First-principles data

niobium mononitride (I41md) by MACE-MPA-0 (machine-learned potential) → volume 11.0 Å³/atom [lab value: NbN (Fm-3m): volume = 10.57 Å³/atom (diffraction)]
hexagonal close-packed iridium by PBEsol (remark: doubtful) → density of states within about 0.4 eV of the Fermi level 1.187 states/eV per atom
Ti4Ta2AlCrC4 (P-6m2), 1:1 superlattice by PBEsol → magnetic moment 0.22 μB/atom
GeBiSbS4, freestanding sheet by LDA (remark: doubtful) → ionization potential 6.27 eV
Bi2SeTe2, sheet by LDA (remark: doubtful) → electron affinity 4.88 eV
tantalum(IV) sulfide, freestanding sheet, bilayer, 0° twist, S over deeper-lying S by LDA → work function 5.34 eV
HfSiC2 (P63mc) by MS2 → electron effective mass 0.52 m_e
SrCa (Pmmm), 3 + 3 superlattice by PBEsol → density of states within about 0.4 eV of the Fermi level 1.211 states/eV per atom, Drude plasma energy (mean over directions) 2.030 eV, resistivity times mean free path, ρλ (mean over directions) 34.31 10⁻¹⁶ Ω m²